First-principles data

We ran PBEsol on trigonal Cd2Zn2Se2TeS [P3, No. 143] and found that its effective mass of electrons is 0.09 mₑ.
We ran PBE on cubic Mo6GaP [Pm-3, No. 200] and found that its formation energy is -0.19 eV atom⁻¹.
We ran HSE06 on trigonal VSnS4 [P3m1, No. 156] and found that its largest single-site spin moment (m_max) is 1.343 μ_B.
We ran Stillinger-Weber (force field) on 8H-ZnS and found that its volume per atom is 19.7 A^3/atom. In the lab, ZnS (P63mc) shows a volume of 19.71 Å³/atom (8-layer polytype, diffraction).
We ran r2SCAN on hexagonal MnSi [P6_3/mmc, No. 194] (started as wurtzite) and found that its net magnetic moment μ is 1.39 μB/atom. Experiment gives MnSi (phase not stated) a saturation moment per atom of 0.2 μB (helimagnet, moments aligned by field).
When rhombohedral Sb2SeTe2 [R3m, No. 160] is calculated with LDA, the single-crystal elastic constant C33 is 61.12 GPa, the single-crystal elastic constant C44 is 40.81 GPa and the polycrystalline Poisson's ratio ν (Hill average) is 0.245.
We ran LDA on tetragonal Zr2AgIn [P4mm, No. 99] (on the lattice of Ti2AgIn) and found that its mean nearest-neighbour distance is 2.778 Å and its mean distance d_avg of the 14 nearest atoms from the Zr site is 3.008 Å.
We ran PBE+D3(BJ) on cubic AuCu [Pm-3m, No. 221] (remark: doubtful) and found that its mean Fermi speed is 10.26 10⁵ m/s.
We ran LDA on orthorhombic LaTaO4 [Pmn2_1, No. 31] (remark: doubtful: it includes the strain energy of another functional's geometry) and found that its formation energy is -3.33 eV atom⁻¹.
We ran SevenNet-l3i5 (machine-learned potential) on GaAl3P2Sb2 [P-4m2] (remark: without LO-TO splitting) and found that its ω_max(Γ) is 370 cm⁻¹.
We ran PBE on orthorhombic ordered InP0.25As0.75 [Cmm2, No. 35] and found that its cell length a is 8.679 Å, its cell length b is 17.33 Å, its lattice parameter c is 6.126 Å, its volumetric mass density is 5.154 g/cm3, its mean nearest-neighbour distance is 2.631 Å and its shortest bond length from As to its first coordination sphere is 2.665 Å.
We ran LDA on Ru6GeSn [R-3m] (remark: doubtful) and found that its formation energy is 0.20 eV atom⁻¹.
We ran PBE on tetragonal CsReO4 [I41/amd] and found that its lowest optical-branch frequency at the BZ center (negative for an imaginary mode) is -33.79 cm⁻¹, its direction-averaged optical dielectric constant is 2.480, its n_∞ (orientational average) is 1.575 and its birefringence (n_e − n_o) is 0.000.
When tetragonal ZrGeO4 [I-4m2, No. 119] (+3% biaxial strain in the (110) plane) is calculated with GW (G₀W₀@PBE), the calculated minimum direct energy gap is 4.637 eV.
When cubic Zr3Sn [Fm-3m, No. 225] is calculated with PBEsol, the volumetric mass density is 7.627 g/cm3, the mean nearest-neighbour distance is 3.027 Å, the cell length a is 6.991 Å and the mean distance d_avg of the 8 nearest atoms from the Zr site is 3.027 Å.
When Co2GeSi [Pmn21] is calculated with r2SCAN (remark: doubtful: it includes the strain energy of another functional's geometry), the formation energy is -0.24 eV atom⁻¹.
We ran PBE on YAl3N4 [Cmmm] (-1.5% biaxial strain in the (001) plane) and found that its maximum first-shell bond length around aluminum is 2.171 Å and its out-of-plane strain ε_⊥ for the (001) orientation is 0.763 %.
We ran LDA on HfOS [P213] and found that its volume per atom is 14.5 A^3/atom.
When orthorhombic Ti3W4 [Fmmm, No. 69] (+1.6% uniaxial strain along [001], other dimensions held) is calculated with PBE, the density of electronic states g(E) within roughly 0.2 eV on either side of the Fermi level is 1.224 states/eV per atom, the strain energy E_s is 3.191 meV/atom and the σ_uniaxial (tensile > 0) is 4.310 GPa.
When tetragonal CoCu2 [I4/mmm, No. 139] is calculated with PBE, the net magnetic moment μ is 0.52 μB/atom.
We ran PBE on rhombohedral InAlAsSb [R3m, No. 160] (remark: doubtful: the gap is so narrow that the bands may be crossed or inverted) and found that its calculated minimum direct energy gap is 0.116 eV.
We ran HSE06@PBE on orthorhombic Ag5PS4Cl2 [Amm2, No. 38] (+1.6% biaxial strain in the (010) plane, other dimensions held) and found that its calculated minimum direct energy gap is 2.806 eV.
When MnP-type NiGe (-3.6% biaxial strain in the (001) plane) is calculated with PBEsol, the maximum first-shell bond length around nickel is 2.880 Å and the out-of-plane strain ε_⊥ for the (001) orientation is 4.878 %.
We ran PET-OMat-S (machine-learned potential) on cubic ordered Al0.25In0.75P [P-43m, No. 215] and found that its formation energy is -0.32 eV atom⁻¹.
We ran MACE-MPA-0+D3(BJ) (machine-learned potential) on cubic CSiO4 [F-43m, No. 216] and found that its volume per atom is 13.4 A^3/atom.
We ran MACE-MPA-0 (machine-learned potential) on tetragonal NaLaPb2O6 [I-42m, No. 121] (remark: without LO-TO splitting) and found that its ω_max(Γ) is 635 cm⁻¹.
We ran r²SCAN+D3(BJ) on Ga2TeSe [P-6m2] and found that its direction-averaged hole mass m_h (harmonic mean) is 0.219 mₑ.
When orthorhombic GeSi2O6 [C222, No. 21] (-1% biaxial strain in the (100) plane) is calculated with rigid-ion Morse (force field), the volume per atom is 14.7 A^3/atom.
We ran LDA on orthorhombic Li8TiGeO8 [Amm2, No. 38] (remark: doubtful: it includes the strain energy of another functional's geometry) and found that its formation energy is -2.41 eV atom⁻¹.
When tetragonal TiWRh2 [P4/mmm, No. 123] is calculated with PET-OMat-S (machine-learned potential) (remark: without LO-TO splitting), the ω_max(Γ) is 250 cm⁻¹.
We ran PBE+D3 on zinc-blende GaAs [F-43m] (+2% biaxial strain in the (110) plane) (remark: without LO-TO splitting) and found that its ω_max(Γ) is 253 cm⁻¹. Experiment gives unstrained GaAs (F-43m) a highest zone-centre phonon of 267.5 cm⁻¹ (zone-centre TO phonon).
We ran PBE on tetragonal ordered EuS0.5Te0.5 [P4/mmm, No. 123] (remark: doubtful) and found that its density of electronic states g(E) within roughly 0.2 eV on either side of the Fermi level is 0.671 states/eV per atom and its spin polarization P close to the Fermi level is 84.44 %.